1. bcc Fe: CHGNet 0.3.0 (machine-learned potential) mean atomic volume 11.5 Å³ per atom [experiment: volume 11.64 Å³/atom (10 K, diffraction)]
2. Al3 Pt1 Ru4 Ti2 (space group R3m), -1.5% uniaxial strain parallel to [0001]: r2SCAN mean atomic volume 13.8 Å³ per atom
3. HfZr2O6 (space group P-3m1): MACE-MPA-0 (machine-learned potential) mean atomic volume 11.3 Å³ per atom
4. KO3Br (space group R3m), -1% biaxial strain in the (0001) plane: PBE+D3 mean atomic volume 17.4 Å³ per atom [experiment: unstrained KO3Br (R3m): volume 16.95 Å³/atom (diffraction)]
5. rammelsbergite (NiAs2) (space group Pnnm): MACE-MPA-0 (machine-learned potential) mean atomic volume 16.6 Å³ per atom [experiment: volume 16.29 Å³/atom (diffraction)]
6. γ-LiV₂O₅: PBEsol mean atomic volume 11.7 Å³ per atom [experiment: volume 11.66 Å³/atom (diffraction)]
7. HfTaSi2 (space group R-3m), +2% uniaxial strain along [11-20]: PET-OMat-S (machine-learned potential) mean atomic volume 18.1 Å³ per atom
8. Ag1 Cu1 (space group P4/mmm), -3% uniaxial strain parallel to [001]: PET-OMAD-S (machine-learned potential) mean atomic volume 14.0 Å³ per atom
9. Ir1 Ni2 Si6 (space group I4/mmm): r²SCAN+rVV10 mean atomic volume 13.7 Å³ per atom
10. Ag1 Hf1 Sn1 (space group P6̄2m): PET-OMAD-S (machine-learned potential) mean atomic volume 20.1 Å³ per atom
11. ordered Mg₀.₈₇₅Zn₀.₁₂₅O (space group Cmmm): LDA mean atomic volume 9.1 Å³ per atom
12. Gd1 Mg2 Pt9 (space group P4/mbm): PBE+U mean atomic volume 17.8 Å³ per atom
13. α-Cr: PBE mean atomic volume 11.6 Å³ per atom [experiment: volume 11.99 Å³/atom (diffraction)]
14. Al1 Ga2 Sb3 (space group Imm2), pressurized to 1.5 GPa: PBE+D3(BJ) mean atomic volume 28.5 Å³ per atom
15. Ge1 Nb1 O6 Si1 (space group P2): r2SCAN mean atomic volume 17.1 Å³ per atom
16. NaYSi2O6 (space group P4/mmm): SevenNet-l3i5 (machine-learned potential) mean atomic volume 9.3 Å³ per atom
17. Cu2 Er1 Y1 (space group Fm3̄m): PBE+U mean atomic volume 20.8 Å³ per atom
18. Mo, pressurized to 6 GPa: spline MEAM (force field) mean atomic volume 15.5 Å³ per atom [experiment: Mo (Im-3m) at ambient pressure: volume 15.59 Å³/atom (diffraction)]
19. Bi1 Cu1 S4 Zn1 (space group I4̄), pressurized to 0.5 GPa: r2SCAN mean atomic volume 22.4 Å³ per atom
20. Cs1 O9 W3 (space group P6/mmm): PET-OMat-S (machine-learned potential) mean atomic volume 14.7 Å³ per atom
21. GaInN2 (space group R-3m): GFN1-xTB (tight binding) mean atomic volume 12.6 Å³ per atom
22. Cd3Pr (space group R-3m), +1% biaxial strain in the (0001) plane: PET-OMat-S (machine-learned potential) mean atomic volume 25.2 Å³ per atom
23. Co1 Fe1 Ni2 (space group F4̄3m): EAM (force field) mean atomic volume 11.3 Å³ per atom
24. Cl6 Cs2 W1 Zr1 (space group P3̄m1): optB88-vdW mean atomic volume 27.2 Å³ per atom
25. ZrSiC2 (space group P63mc): PBE mean atomic volume 13.4 Å³ per atom
26. NbTi3Si2Ge2 (space group Pmmm), -1% uniaxial strain along [001]: PBEsol mean atomic volume 15.2 Å³ per atom
27. S1 Si1 Zr1 (space group P4/nmm), +1% isotropic strain within the (001) plane: MACE-MPA-0 (machine-learned potential) mean atomic volume 17.1 Å³ per atom [experiment: unstrained S1 Si1 Zr1 (P4/nmm): volume 16.95 Å³/atom (diffraction)]
28. Al1 K1 O6 Zr2 (space group Amm2): r2SCAN mean atomic volume 18.0 Å³ per atom
29. ordered Sn₀.₅Ge₀.₅ (space group P3m1), +2% isotropic strain within the (0001) plane: PET-OMAD-S (machine-learned potential) mean atomic volume 29.5 Å³ per atom
30. C1 Hf4 N3 (space group I4/mmm): PBEsol mean atomic volume 11.5 Å³ per atom
31. Ba2PdO3 (space group Immm), +1.5% biaxial strain in the (001) plane: MACE-MPA-0 (machine-learned potential) mean atomic volume 18.5 Å³ per atom [experiment: unstrained Ba2PdO3 (Immm): volume 17.39 Å³/atom (diffraction)]
32. ordered PbS₀.₂Se₀.₄Te₀.₄ (space group R3m), -1.2% isotropic strain within the (0001) plane: PBEsol mean atomic volume 29.4 Å³ per atom